Computed values

- GaTaO4 [Cmmm]: r²SCAN unit cell dimension a 6.472 Å, length of lattice vector b 6.667 Å, unit-cell edge length c 3.025 Å, ρ_calc 8.005 g/cm^3, nearest-neighbor distance averaged over all atoms 1.977 Å
- Si1 W1 [P2₁3, #198]: PET-OMAD-S (machine-learned potential) (remark: without LO-TO splitting) top zone-centre optical mode 443 cm^-1
- Ir1 Mo2 Si3 [P4/mmm, #123], (110)-plane biaxial strain: +1%: r²SCAN lowest ω_opt(Γ) (< 0 if imaginary) 44.19 cm^-1
- SrPdH4 [Immm], +4.5% shear strain between [001] and [100]: PBEsol (remark: without LO-TO splitting) top zone-centre optical mode 1923 cm^-1
- Ca3GaO [Pm-3m]: optB88-vdW formation energy per atom -1.58 eV per atom
- w-BN [P63mc], +1.5% shear strain between [11-20] and [1-100]: PET-OMat-S (machine-learned potential) lowest ω_opt(Γ) (< 0 if imaginary) 453.6 cm^-1
- Re1 Ti2 V9 [Cmmm, #65]: r²SCAN incompressibility 188 GPa
- Pb3 Se5 Zn2 [R3m, #160], (0001)-plane biaxial strain: +1%: rVV10 (remark: without LO-TO splitting) top zone-centre optical mode 225 cm^-1
- K2 Te5 [C2/m, #12]: HSE06 computed minimum vertical band gap 0.997 eV
- Cl1 Cs1 O3 [P2₁/m, #11]: r²SCAN mean atomic volume 21.9 Å³ per atom; vs observed: Cl1 Cs1 O3 (R3m): volume = 19.67 Å³/atom (298 K, diffraction)
- Cu1 Sn1 Y1 [P4/nmm, #129]: PBEsol mean atomic volume 21.3 Å³ per atom
- Ga2 P1 Sb1 [P-4m2, #115]: PBEsol enthalpy of mixing ΔH_mix from the F-43m end members GaP and GaSb 72.13 meV per atom
- Pt2 S6 Se1 Te1 Ti2 [Cm, #8]: r²SCAN+D3(BJ) ρ_calc 5.998 g/cm^3, nearest-neighbor distance averaged over all atoms 2.384 Å, unit cell dimension a 11.76 Å, length of lattice vector b 7.053 Å, unit-cell edge length c 8.020 Å, β angle of the conventional unit cell 132.6 °
- Cu1 Mg1 Pt1 Sc1 [F-43m, #216]: HSE06 mean atomic volume 16.6 Å³ per atom
- Al1 Rh3 Y2 [R-3m, #166]: AM05 density of electronic states g(E) within roughly 0.2 eV on either side of the Fermi level 0.442 states/eV per atom
- C4 Ca3 Co1 [C2/m, #12]: vdW-DF-cx mean atomic volume 14.9 Å³ per atom
- MoIrGe [F-43m]: RPA@r²SCAN formation energy per atom -0.09 eV per atom
- In1 Mg2 Nb1 [P4/mmm, #123]: SOGGA11 density of electronic states g(E) within roughly 0.2 eV on either side of the Fermi level 0.406 states/eV per atom, ⟨vF⟩ 4.108 10⁵ m/s, Voigt–Reuss–Hill shear modulus 46.78 GPa, VRH Young's modulus 114.1 GPa, elastic constant C11 122.2 GPa, elastic constant C12 55.32 GPa
- Al2 In2 N3 Sb1 [Pm, #6]: PET-OMat-S (machine-learned potential) Debye temperature from elastic constants 346.0 K
- C2 Hf4 In1 Zn1 [P-6m2, #187]: SevenNet-0 (machine-learned potential) elastic constant C44 43.12 GPa, ν (Hill average) 0.328, polycrystalline longitudinal sound velocity 4.089 km/s, aggregate shear-wave velocity VS 2.068 km/s, Debye temperature from elastic constants 267.1 K
- Ni1 V2 [Fmmm, #69]: LDA mean atomic volume 11.5 Å³ per atom
- Se1 Te7 W4 [Cm, #8], +0.8% [001] uniaxial strain: r²SCAN+rVV10 largest Te–ligand distance in the first coordination shell 2.744 Å, avg. transverse strain εT -0.151 %
- Al1 La1 N4 Sc2 [Pmmm, #47], at the lattice parameters of YSc₂AlN₄: PBEsol density of electronic states g(E) within roughly 0.2 eV on either side of the Fermi level 0.176 states/eV per atom
- Al9 Cu1 Rh2 [P-3m1, #164]: PBEsol (remark: without LO-TO splitting) top zone-centre optical mode 401 cm^-1
- Pt4 Sb4 Sc1 Y3 [P-43m, #215]: PET-OMAD-S (machine-learned potential) formation energy per atom -1.22 eV per atom
- Ba1 Ca1 S3 Sr1 [C2/m, #12]: MACE-MPA-0+D3(BJ) (machine-learned potential) formation energy per atom -2.24 eV per atom
- Cs4 F1 H3 [I4/mmm, #139]: HSE06 lowest ω_opt(Γ) (< 0 if imaginary) 38.49 cm^-1
- TiTa3Zr2N6 [R32]: PET-OMat-S (machine-learned potential) mean atomic volume 11.0 Å³ per atom
- Cs2 Pb1 Te4 Zn2 [C2/m, #12]: r²SCAN lowest ω_opt(Γ) (< 0 if imaginary) 36.11 cm^-1
- Al2 Bi1 Sb1 Te4 [P2/m, #10]: BEEF-vdW mean atomic volume 29.7 Å³ per atom
- hexagonal La2O3 [P-3m1], +3.6% shear strain between [0001] and [11-20]: r²SCAN E_strained − E_unstrained 4.253 meV per atom, shear stress τ 2.302 GPa
- 1T-TiS₂ [P-3m1, #164]: LDA density of electronic states g(E) within roughly 0.2 eV on either side of the Fermi level 0.232 states/eV per atom, ⟨vF⟩ 3.829 10⁵ m/s